| Crystal | Space group | Case | Functional | Remark | Result | expt. |
|---|---|---|---|---|---|---|
| VNbC2 | P4/mmm | - | PBEsol | - | DOS within ~0.2 eV of EF 0.522 states/eV per atom; mean carrier speed at the Fermi energy 5.042 10⁵ m/s | - |
| hexagonal AuCu4In3 | P-6m2 | pressurized to 5 GPa | SevenNet-l3i5 (machine-learned potential) | - | V/N 16.9 A^3/atom | - |
| monoclinic Ni5Ge3 | C2/c | - | LDA | - | DOS within ~0.4 eV of EF 0.507 states/eV per atom | - |
| monoclinic ordered Sc0.5Ga0.5N | C2/m | (001)-plane biaxial strain: +2% | PET-MAD-S 1.6 (machine-learned potential) | - | strain energy per atom 10.10 meV atom⁻¹; average in-plane stress (tensile positive) 7.400 GPa | - |
| cubic TiGeSi4N8 | F-43m | - | PBE | - | V/N 9.2 A^3/atom | - |
| hexagonal TiSiC2 | P6_3mc | - | SevenNet-0 (machine-learned potential) | - | lowest zone-center optical phonon frequency (negative if imaginary) 114.4 cm⁻¹ | - |
| monoclinic In2GaAsSb2 | Pm | - | PBE | - | lattice parameter a 7.784 Å; cell parameter along the b axis 4.483 Å; length of lattice vector c 11.01 Å; density ρ 5.342 g/cm³; mean nearest-neighbour (NN) spacing 2.671 Å; angle β between the conventional lattice vectors a and c 90.03 degrees | - |
| NaSbN2 | R-3m | - | rSCAN | - | calculated direct band gap 2.448 eV | - |
| HfNb2VO8 | Cmmm | +1.6% uniaxial strain along [001] | PBEsol | - | lattice parameter a 6.628 Å; cell parameter along the b axis 6.718 Å; length of lattice vector c 6.173 Å; density ρ 6.563 g/cm³; mean nearest-neighbour (NN) spacing 2.007 Å; distance from oxygen to the closest atom in its first coordination shell 1.985 Å | - |
| tetragonal VSi5C6 | P-4m2 | +1.5% [001] uniaxial strain | AM05 | - | DOS within ~0.4 eV of EF 0.211 states/eV per atom | - |
| W2C | P-31m | +3% biaxial strain in the (0001) plane | PET-OMAD-S (machine-learned potential) | - | V/N 12.7 A^3/atom | - |
| YRh3C | Pm-3m | +1.5% uniaxial strain along [111] | LDA | without LO-TO splitting | highest Γ-point phonon frequency 419 cm⁻¹ | - |
| Ta2WCo9 | R3m | +1.5% uniaxial strain along [0001], other dimensions held | WC | - | DOS within ~0.4 eV of EF 0.978 states/eV per atom | - |
| Mg3ZnO4 | Pm-3m | -1% biaxial strain in the (001) plane | PBE | - | V/N 9.6 A^3/atom | - |
| Co5Ni2Cu | P3m1 | - | PET-OMat-S (machine-learned potential) | - | single-crystal elastic constant C44 68.09 GPa; Poisson's ratio (Hill) 0.289; aggregate compressional wave velocity VP 5.617 km/s; speed of sound (shear waves, polycrystal) 3.060 km/s; Debye temperature derived from elastic moduli 458.1 K | - |
| rhombohedral WSTe | R3m | +1% biaxial strain parallel to (0001), zero out-of-plane strain | optB88-vdW | without LO-TO splitting | highest Γ-point phonon frequency 376 cm⁻¹ | - |
| orthorhombic GdOsB4 | Pbam | - | PBE+U | - | formation energy per atom -0.53 eV/atom | - |
| monoclinic Ag2Ni3Sn2 | Cm | -4.5% biaxial strain parallel to (010), zero out-of-plane strain | LAK | - | DOS within ~0.2 eV of EF 0.514 states/eV per atom | - |
| tetragonal Mn2FePt | P4/mmm | - | SevenNet-0 (machine-learned potential) | - | V/N 13.0 A^3/atom | - |
| rhombohedral LiOH | R3m | - | MACE-MPA-0+D3(BJ) (machine-learned potential) | - | polycrystalline shear modulus in the Voigt-Reuss-Hill approximation 31.86 GPa; VRH-averaged elastic modulus E 81.63 GPa; total energy with respect to the Cmcm structure -10.60 meV atom⁻¹ | - |
| orthorhombic ordered Sn0.25Ge0.5Si0.25O2 | Cmm2 | - | PBEsol | - | relative energy vs. Cmmm ordering 8.154 meV atom⁻¹ | - |
| cubic Sr2CuWO6 | Fm-3m | - | WC | doubtful: the run may have ended in a false, metastable or unconverged electronic or spin state | DOS within ~0.2 eV of EF 0.375 states/eV per atom; highest spin magnetic moment among all atomic sites 0.000 μB | Sr2CuWO6 (I4/m): ordered moment 0.57 μB (for Cu, 3 K, high-flux neutron powder diffraction) |
| hexagonal Al2PI | P-6m2 | - | HSE06 | - | calculated band gap 0.00 eV | - |
| hexagonal ZnTiO3 | - | - | GLLB-SC | doubtful | me* 3.19 m_e | - |